DFT-PBEsol gives HfZr₂Ru₃Fe₃Si₃ [Imm2, #44] a Hill-averaged shear modulus G_H of 106.1 GPa, a Young's modulus E in the Hill approximation of 276.1 GPa, a highest Gamma-point phonon wavenumber of the calculated cell of 337.8 1/cm, an energy of mixing ΔE_mix (reference states: ZrRuFeSi and HfRuFeSi, both in space group F-43m) of -0.213 meV per atom, a Poisson's ratio from the Hill-averaged bulk and shear moduli of 0.301 and a longitudinal wave speed c_L in a polycrystal of 6.317 km s⁻¹.

PET-MAD-S 1.6 (machine-learned potential) gives MgY₃N [Pm-3m, #221] a Hill-averaged shear modulus G_H of 52.47 GPa, a Young's modulus E in the Hill approximation of 127.3 GPa, an elastic stiffness coefficient c11 of 134.5 GPa, an elastic stiffness coefficient c12 of 43.51 GPa, an elastic stiffness coefficient c44 of 57.70 GPa and a Poisson's ratio from the Hill-averaged bulk and shear moduli of 0.213.

PET-OMat-S (machine-learned potential) predicts that SrLi₂GeS₂Se₂ [C2, #5] has a Hill-averaged shear modulus G_H of 18.51 GPa, a Young's modulus E in the Hill approximation of 47.42 GPa, a Poisson's ratio from the Hill-averaged bulk and shear moduli of 0.281, a longitudinal wave speed c_L in a polycrystal of 4.133 km s⁻¹, a speed of sound (shear waves, polycrystal) of 2.282 km s⁻¹ and a Debye temperature (elastic) of 265.7 K.

BEEF-vdW predicts that Ru₄GeSi₃ [R3, #146] has a Hill-averaged shear modulus G_H of 96.80 GPa, a Young's modulus E in the Hill approximation of 249.2 GPa, an elastic stiffness coefficient c11 of 342.4 GPa, an elastic stiffness coefficient c12 of 133.9 GPa and an elastic stiffness coefficient c13 of 112.0 GPa.

SevenNet-l3i5 (machine-learned potential) gives TiNb2Mn3 [P4/mmm] a Hill-averaged shear modulus G_H of 44.60 GPa, a Young's modulus E in the Hill approximation of 124.3 GPa, an elastic stiffness coefficient c11 of 257.0 GPa, an elastic stiffness coefficient c12 of 152.3 GPa, an elastic stiffness coefficient c13 of 163.1 GPa and an elastic stiffness coefficient c33 of 291.2 GPa.

DFT-PBEsol predicts that CsLiMgS₂ [C2/m, #12] has a Hill-averaged shear modulus G_H of 18.21 GPa, a Young's modulus E in the Hill approximation of 45.62 GPa, a Poisson's ratio from the Hill-averaged bulk and shear moduli of 0.253, a longitudinal wave speed c_L in a polycrystal of 4.209 km s⁻¹ and a speed of sound (shear waves, polycrystal) of 2.421 km s⁻¹.

MACE-MPA-0 (machine-learned potential) gives Ba₂Bi₂O₂Te₃ [C2/m, #12] a Hill-averaged shear modulus G_H of 17.83 GPa, a Young's modulus E in the Hill approximation of 44.15 GPa, a Poisson's ratio from the Hill-averaged bulk and shear moduli of 0.238, a longitudinal wave speed c_L in a polycrystal of 2.827 km s⁻¹, a speed of sound (shear waves, polycrystal) of 1.657 km s⁻¹ and a Debye temperature (elastic) of 173.2 K.

PET-OMat-S (machine-learned potential) predicts that TaB₂ [P6₃/mmc, #194] has a Hill-averaged shear modulus G_H of 200.3 GPa, a Young's modulus E in the Hill approximation of 480.2 GPa, an elastic stiffness coefficient c11 of 502.5 GPa, an elastic stiffness coefficient c12 of 87.69 GPa, an elastic stiffness coefficient c13 of 178.3 GPa and an elastic stiffness coefficient c33 of 507.0 GPa. When TaB2 (P6/mmm) is measured, the shear modulus is 228 GPa (powder) and the Young's modulus is 478 GPa (ceramic, 298 K, extrapolated to zero porosity).

PET-MAD-S 1.6 (machine-learned potential) predicts that BePb2SnTe4 [P2/m] has a Hill-averaged shear modulus G_H of 18.33 GPa, a Young's modulus E in the Hill approximation of 48.01 GPa, a Poisson's ratio from the Hill-averaged bulk and shear moduli of 0.309, a longitudinal wave speed c_L in a polycrystal of 3.035 km s⁻¹, a speed of sound (shear waves, polycrystal) of 1.594 km s⁻¹ and a Debye temperature (elastic) of 170.3 K.

MACE-MPA-0 (machine-learned potential) gives Zn2SiO4 [Cmmm] a Hill-averaged shear modulus G_H of 48.46 GPa, a Young's modulus E in the Hill approximation of 132.3 GPa, a Poisson's ratio from the Hill-averaged bulk and shear moduli of 0.365, a longitudinal wave speed c_L in a polycrystal of 6.593 km s⁻¹, a speed of sound (shear waves, polycrystal) of 3.036 km s⁻¹ and a Debye temperature (elastic) of 471.9 K. Experimentally, Zn2SiO4 (willemite, R-3) has a Debye temperature of 815 K (298 K, calorimetric, effective value from room-temperature heat capacity).

DFT-PBEsol gives InAsO₄ [I-4, #82] a Hill-averaged shear modulus G_H of 6.23 GPa, a Young's modulus E in the Hill approximation of 16.42 GPa, an elastic stiffness coefficient c11 of 33.43 GPa, an elastic stiffness coefficient c12 of 4.09 GPa and an elastic stiffness coefficient c13 of 13.02 GPa.

PET-OMAD-S (machine-learned potential) gives MgCd₂HgSe₄ [I-42m, #121] a Hill-averaged shear modulus G_H of 13.99 GPa, a Young's modulus E in the Hill approximation of 38.32 GPa, an elastic stiffness coefficient c11 of 59.12 GPa, an elastic stiffness coefficient c12 of 43.72 GPa, an elastic stiffness coefficient c13 of 44.01 GPa and an elastic stiffness coefficient c33 of 60.53 GPa.

DFT-PBEsol gives TiTa₂Sb [Ama2, #40] a Hill-averaged shear modulus G_H of 42.29 GPa, a Young's modulus E in the Hill approximation of 117.5 GPa, a Poisson's ratio from the Hill-averaged bulk and shear moduli of 0.389, a longitudinal wave speed c_L in a polycrystal of 4.313 km s⁻¹, a speed of sound (shear waves, polycrystal) of 1.841 km s⁻¹ and a Debye temperature (elastic) of 237.8 K.

PET-OMAD-S (machine-learned potential) predicts that L10 PdCu [P4/mmm, #123] has a Hill-averaged shear modulus G_H of 47.60 GPa, a Young's modulus E in the Hill approximation of 130.5 GPa, an E − E(CsCl-type) of 0.33 meV per atom and a Poisson's ratio from the Hill-averaged bulk and shear moduli of 0.370.

PET-OMat-S (machine-learned potential) predicts that Hf₅In [P-62m, #189] has a Hill-averaged shear modulus G_H of 50.94 GPa, a Young's modulus E in the Hill approximation of 131.7 GPa, an elastic stiffness coefficient c11 of 174.4 GPa, an elastic stiffness coefficient c12 of 68.99 GPa, an elastic stiffness coefficient c13 of 69.84 GPa and an elastic stiffness coefficient c33 of 187.7 GPa.

PET-MAD-S 1.6 (machine-learned potential) gives HfTiNb₈ [Cmmm, #65] a Hill-averaged shear modulus G_H of 14.79 GPa, a Young's modulus E in the Hill approximation of 42.50 GPa, a highest Gamma-point phonon wavenumber of the calculated cell of 208.2 1/cm, an energy of mixing ΔE_mix (reference states: TiNb₄ and HfNb₄, both in space group Fmmm) of -3.497 meV per atom, a Poisson's ratio from the Hill-averaged bulk and shear moduli of 0.437 and a longitudinal wave speed c_L in a polycrystal of 3.891 km s⁻¹.